DFT results

| Compound | Space group | Method | Volume [Å³/atom] | experiment |
|---|---|---|---|---|
| aluminium monosulfide (AlS) | Pnnm | r²SCAN | 24 | - |
| CsCuMgTe3 | Cmcm | optB86b-vdW | 30 | - |
| OsAsS | Pbca | r2SCAN+rVV10 | 16 | - |
| digallium pentatelluride (Ga2Te5) | I4/m | HSE06+D3 | 29 | - |
| β-USi2 | P6/mmm | r²SCAN | 18 | volume = 20.08 Å³/atom (diffraction) |
| rock-salt NaF | Fm-3m | r²SCAN | 12 | volume = 12.44 Å³/atom (303 K, diffraction) |
| Lu2Co3Ga9 | Cmcm | r²SCAN | 15 | - |
| V2O5 | P212121 | r2SCAN+U | 15 | V2O5 (Pmmn): volume = 12.91 Å³/atom (diffraction) |
| Pt2Ga3Ge | Pnma | r²SCAN | 18 | - |
| Ba3LaO4 | C2/m | r²SCAN | 20 | - |
| TlGaO3 | P63/mmc | r²SCAN | 12 | - |
| LuInN2 | R-3m | r2SCAN+rVV10 | 13 | - |
| BeAl2SiP4 | I-4 | r²SCAN | 19 | - |
| GaAl7Te12 | Pm | r2SCAN+rVV10 | 32 | - |
| YAlSi2O4N2 | C2/c | r²SCAN | 10 | - |
| MgBe4Te5 | P21 | HSEsol | 24 | - |
| tetragonal lead tungsten oxide | - | r2SCAN+U | 15 | volume = 14.99 Å³/atom (290 K, diffraction) |
| Ti2GaN | P63/mmc | r²SCAN | 13 | - |
| O1-NiO2 | P-3m1 | r2SCAN+U+rVV10 | 10 | - |
| cupric tungstate (CuWO4) | P-1 | r2SCAN+U | 14 | - |
| CH | Pnma | r2SCAN+rVV10 | 9 | - |
| Lu3O4F | C2/c | r²SCAN | 14 | - |
| BaLaN4 | C2 | r²SCAN | 16 | - |
| InNbO3 | R-3 | r2SCANh | 18 | - |